compound & space group & system & functional & calculated band-gap energy [eV] & measured \\
\hline
As$_{2}$Hg$_{2}$IP & C2/c & - & HSE06 hybrid DFT & 1.47 & - \\
BMoRe & Ima2 & - & r2SCAN meta-GGA & 0.00 & - \\
AlH$_{3}$O$_{3}$ & R3c & - & r2SCAN+U+rVV10 & 6.26 & - \\
CsBrCl & I4/mmm & - & r2SCAN+rVV10 & 2.65 & - \\
kyawthuite (BiO$_{4}$Sb) & - & - & HSE06 hybrid DFT & 4.32 & - \\
GdN & Fm-3m & - & DFT (PBE) & 0.00 & GdN (Fm-3m): band gap = 0.95 eV (film, 95 nm, optical absorption) \\
Mg$_{2}$O$_{6}$TiZr & R3 & - & r2SCANh & 5.27 & - \\
Au4I3Cl & Cmm2 & start: r²SCAN & GW (G0W0@r2SCAN) & 2.46 & - \\